Computed values

Compound; Symmetry; System; Method; Remark; Result; experiment
AgZn₂GaS₄; I-4; -; r²SCAN+rVV10; -; "calculated density 4.48 g cm⁻³; decomposition energy ΔE_d (compound minus competing phases) 22 meV per atom; cohesive energy E_c 3.51 eV/atom"; -
ZrAl8C7; R-3m; -; r2SCAN meta-GGA; -; ΔH_f -0.32 eV/atom; -
ordered Rb₀.₈Na₀.₂TaO₃; Pm; -; r²SCANh; without LO-TO splitting; ω_max(Γ) 903 cm^-1; -
BiScS₃; R3c; -; r²SCAN+rVV10; -; mean atomic volume 23.7 Å3/atom; -
PrIr3B2; P6/mmm; -; r2SCAN meta-GGA; -; "r2SCAN superconducting gap anisotropy on the Fermi surface 139 %; ξ_0 (clean limit, r2SCAN) 92 nm; r2SCAN London penetration depth λ_L in the clean limit 62 nm; r2SCAN product λ⟨ω²⟩ of EPC constant and mean square phonon frequency 300 meV²; logarithmic moment ω_log of the Eliashberg spectral function at the r2SCAN level 10.7 meV"; -
Sr9Ni7O21; R-3c; -; r²SCAN+U, quasi-harmonic to first order; -; "mean linear thermal expansivity α (r2SCAN+U, T = 300 K) 9.3 10⁻⁶/K; r2SCAN+U mean CLTE, 300 K to 1000 K 10.6 10⁻⁶/K; mean Grüneisen coefficient at room temperature using Hubbard-corrected r2SCAN 1.19; r2SCAN+U thermal pressure coefficient at room temperature 3.10 MPa/K"; -
Hf₂Sn(101); Pnma; -; r²SCAN+rVV10; -; surface energy σ 1.95 J m⁻²; -
ReO3-type AlF₃(100); -; -; r2SCAN meta-GGA; -; surface energy σ 1.00 J m⁻²; -
La₆WO₁₂; R-3; -; DD-r²SCANH with spin-orbit coupling; -; E_g^dir − E_g (DD-r2SCANH) 0.03 eV; -
Ga₄GeSb₂Se; I-42m; temperature: 600, bands: hse06, doping: 19; Boltzmann transport at a constant relaxation time (r²SCAN's bands fitted to HSE06's, with spin-orbit coupling); -; "n-type Seebeck coefficient S (10¹⁹ cm⁻³, 600 K, CRTA) -209 μV/K; transport effective mass at an electron density of 10¹⁹ cm⁻³ and 600 K 0.14 m₀; electron Fermi-surface complexity factor (carrier density 10¹⁹ cm⁻³, T = 600 K) 2.3; power factor S²σ at optimal electron doping at 600 K for a relaxation time of 10 fs 11.6 μW/(cm K²); maximum n-type power factor along the best axis at 600 K (τ = 10 fs) 12.2 μW/(cm K²); thermoelectric power factor (PF) anisotropy ratio, best/worst axis, with electron doping optimized for the best axis (T = 600 K) 1.2"; -
BaOsSi; P4/nmm; wavelength: 633, thickness: 10; DFT (PBEsol); -; a* minus b* in the CIE L*a*b* colour space 4.6; -
Ba2ZnSe3; Pnma; -; HSE06 hybrid DFT; -; κ_L along the highest-κ_L direction (BTE, HSE06, 300 K) 1.63 W m-1 K-1; -
HfO₂; P-3m1; -; r2SCAN meta-GGA; -; mean atomic volume 14.6 Å3/atom; HfO2 (P21/c): volume 11.53 Å³/atom (diffraction)
Hf₂CSb; P6₃/mmc; gap: HSE06; Meep, on PBEsol; -; "two-pitch best-focus delta of the mask 7.4 nm; image contrast of the mask's dense lines 94.3 %"; -
ScAsS; P4/nmm; -; r²SCAN+rVV10; -; mean atomic volume 18.0 Å3/atom; -
YSb3Te6; P21/m; -; MPB, on r²SCAN+rVV10 with the gap of HSE06; the shortest wavelength that was tried; shortest anomalous-dispersion wavelength λ_min of a waveguide 1976 nm; -
trigonal Te; P3121; -; r²SCAN+rVV10, quasi-harmonic to first order; -; "(∂P/∂T)_V at room temperature (r2SCAN) 1.21 MPa/K; average Grüneisen parameter at room temperature (r2SCAN) 1.02; average linear CTE at room temperature (r2SCAN) 20.1 10⁻⁶/K; r2SCAN lattice thermal expansion coefficient (1/a)(da/dT) at room temperature 30.8 10⁻⁶/K; r2SCAN lattice thermal expansion coefficient (1/b)(db/dT) at room temperature 30.8 10⁻⁶/K; axial thermal expansivity (1/c)(dc/dT) at room temperature from the r2SCAN meta-GGA -1.3 10⁻⁶/K"; Grüneisen parameter 0.83 (trigonal, 298 K), linear thermal expansion coefficient 16.7 10⁻⁶/K (trigonal, average over directions), linear thermal expansion coefficient 29.6 10⁻⁶/K (in the basal plane, 293 K, selected value from a critical compilation), linear thermal expansion coefficient -1.6 10⁻⁶/K (trigonal, single crystal, along c, 293 to 373 K)
ordered Sc₁.₅In₀.₅N(10-12); P6₃/mmc; -; r2SCAN meta-GGA; -; surface energy σ 1.50 J m⁻²; -
Al₂(CN₂)₃(10-11); R-3c; -; r²SCAN+rVV10; -; surface energy σ 0.85 J m⁻²; -
MnCr2O4; Fd-3m; -; r²SCAN+U; -; "calculated density 4.91 g cm⁻³; decomposition energy ΔE_d (compound minus competing phases) -46 meV per atom"; density 4.9 g/cm³ (spinel, X-ray density)
Mg₂Al₂Se₅; P-3m1; -; ensemble Monte Carlo (on r²SCAN's valleys corrected by HSE06); -; "electron velocity roll-off from the peak field E_p to 2E_p 11 %; electron v_d,max 1.41 10⁷ cm/s; electric field to reach 90% of the maximum electron drift velocity 48 kV/cm; MC-simulated electron mobility μ_n along the applied field 400 cm²/Vs; average energy per electron in an electric field of 100 kV/cm 0.218 eV; mean electron velocity over the first 50 nm of travel (E = 100 kV/cm) 1.70 10⁷ cm/s"; -
Cd2GeO4; Pnma; (210) surface; r2SCAN meta-GGA; -; surface energy σ 0.55 J m⁻²; -
Cr₃MnAl₂; P4/mmm; -; r2SCAN meta-GGA; -; "shear modulus of elasticity 97 GPa; Young modulus 216 GPa"; -
layered perovskite Sr₂Nb₂O₇; Cmc2₁; -; G0W0 from r²SCAN (with r²SCAN's spin-orbit coupling added); -; "calculated direct bandgap E_g,dir (G0W0 with SOC) 4.84 eV; calculated G₀W₀+SOC gap difference E_g(direct) − E_g(fundamental) 0.22 eV"; -